Simulation summary

Within r2SCAN, CoMnSe2 (I-42d) is found to have a volume of 22.9 Å³/atom.
Ca9Sb6O2 (I4/m) was studied in r2SCAN+rVV10, where its volume equals 27.4 Å³/atom.
Within r2SCAN, Mn7NiSn (P3m1) is found to have a volume of 14.9 Å³/atom.
Within r2SCAN+U, NaLiFe2O4 (I-4) is found to have a volume of 12.3 Å³/atom.
NdCr2AsO (I41/amd) was studied in r2SCAN, where its volume equals 17.3 Å³/atom.
Within r2SCAN, Mn4Ir2TlTe2 (I4/mmm) is found to have a volume of 21.4 Å³/atom.
Ca9Sb2As4O2 (I4/m) was studied in r2SCAN+rVV10, where its volume equals 24.9 Å³/atom.
Zn2NiCo2Se5 (P-4m2) was studied in r2SCAN, where its volume equals 21.5 Å³/atom.
In experiments on LiMn2O4 (Fd-3m), the volume is 10.01 Å³/atom (diffraction). Within r2SCAN, tetragonal spinel lithium manganese oxide is found to have a volume of 9.8 Å³/atom.
Mn2IrTe (P4/nmm) was studied in r2SCAN, where its volume equals 20.4 Å³/atom.
Within r2SCAN+rVV10, LaMnAsO (R-3m) is found to have a volume of 19.6 Å³/atom.
Within r2SCAN+U, RbFe2F7 (I4/mmm) is found to have a volume of 12.6 Å³/atom.
MnFe6PtN2 (I4/mmm) was studied in r2SCAN, where its volume equals 11.3 Å³/atom.
Within PBE, MnNiAs (F-43m) is found to have a volume of 14.9 Å³/atom.
Within r2SCAN, L21 Co2TaAl is found to have a volume of 13.0 Å³/atom.
Mg2NiCo2Se5 (P-4m2) was studied in r2SCAN, where its volume equals 22.9 Å³/atom.
Within r2SCAN+U, polar corundum gallium ferrite is found to have a volume of 9.9 Å³/atom.
Mn5Ni8Cu3Ga4 (I4mm) was studied in r2SCAN, where its volume equals 12.1 Å³/atom.
Within r2SCAN, Ba2AlF7 (P4/nmm) is found to have a volume of 15.4 Å³/atom.
Be2CoS3 (I-4m2) was studied in r2SCAN, where its volume equals 15.6 Å³/atom.
Sr3NiO4 (Pm-3m) was studied in r2SCAN, where its volume equals 15.4 Å³/atom.
Within r2SCAN, Mn2Ni3Ge (P4/nmm) is found to have a volume of 12.2 Å³/atom.
Mn6NiGaSn (P3m1) was studied in r2SCAN, where its volume equals 14.7 Å³/atom.
As measured, NdCrAsO (P4/nmm) has a volume of 17.49 Å³/atom (300 K, diffraction). NdCrAsO (P4/nmm) was studied in r2SCAN, where its volume equals 18.1 Å³/atom.